We ran r²SCAN on Pt5InSi in P4/mmm and found that its formation enthalpy is -0.60 eV per atom.
When Ca₂BiCl (calcium bismuth chloride) in R3̄m, No. 166 (gap: own, wavelength: 589, thickness: 500) is calculated with r²SCAN+rVV10, the refractive-index anisotropy at 589 nm is 0.791.
When CeCoSi₂ (cerium cobalt silicide) in Cmcm, No. 63 is calculated with GGA-PBE, the volumetric mass density is 6.31 g/cm3, the energy relative to competing phases is -23 meV per atom, the cohesive energy of the solid is 5.41 eV per atom and the electronic density of states at the Fermi level N(EF) is 0.89 per eV per atom.
When RbPbBr₃ (rubidium lead bromide) in Cmcm, No. 63 is calculated with HSE, the calculated energy gap is 3.56 eV.
When the (102) facet of TmPt₂Si₂ (thulium platinum silicide) in I4/mmm, No. 139 is calculated with r²SCAN, the E_vac − EF is 4.15 eV.
In the lab, Ba2ScSbO6 (tetragonal) shows a static permittivity of 24.3 (at 1 MHz). We ran r²SCAN on double perovskite Ba₂ScSbO₆ and found that its static dielectric constant is 20.2.
We ran r²SCAN+rVV10 on cubic LiZnSb and found that its formation enthalpy is -0.44 eV per atom.
When LaAgCdP₂ (lanthanum silver cadmium phosphide) in P3m1, No. 156 is calculated with r²SCAN (remark: without LO-TO splitting), the highest phonon wavenumber at q = 0 (without LO–TO splitting) is 281 cm^-1.
We ran GGA-PBEsol on the Y-Al compound Y₃Al in P6₃/mmc, No. 194 and found that its electrical resistivity at 300 K is 106.3 μΩ·cm.
When a (100)-oriented half-Heusler ScPtSb surface is calculated with r²SCAN+rVV10, the E_surf is 1.63 J/m2.
When PtCd in P4/mmm is calculated with r²SCAN, the net magnetization is 0.00 Bohr magnetons per atom.
Measurements on Al (Fm-3m) find a linear thermal expansion coefficient of 23.1 10⁻⁶/K (298 K, CRC Handbook value). We ran PBEsol, fully quasi-harmonic on Al in Fm-3m and found that its PBEsol orientation-averaged coefficient of linear thermal expansion α at 300 K in the full quasiharmonic approximation is 22.9 10⁻⁶/K.
We ran Boltzmann equation in r²SCAN on marcasite-type RuP2 in Pnnm and found that its isotropic average of the lattice thermal conductivity tensor at 300 K (Boltzmann transport, r2SCAN meta-GGA) is 40.25 W/(m K), its κph anisotropy (most conductive over least conductive direction) at T = 300 K in r2SCAN is 1.0, its smallest principal value of the lattice thermal conductivity tensor at 300 K calculated with the r²SCAN functional is 39.51 W/(m K) and its mean ratio of phonon line width to phonon frequency at 300 K (DFT-BTE, r2SCAN) is 0.4 %.
Experiment gives OsAs2 (Pnnm) a volume of 16.66 Å³/atom (298 K, diffraction). When OsAs2 in I4/mcm is calculated with r²SCAN, the V/N is 16.4 Å^3/atom.
When Rb₂SiF₆ in Fm3̄m, No. 225 is calculated with r²SCAN, the net magnetization is 0.00 Bohr magnetons per atom.
We ran HSE on scheelite CaWO₄ and found that its calculated smallest direct band-gap energy Eg,dir is 5.70 eV.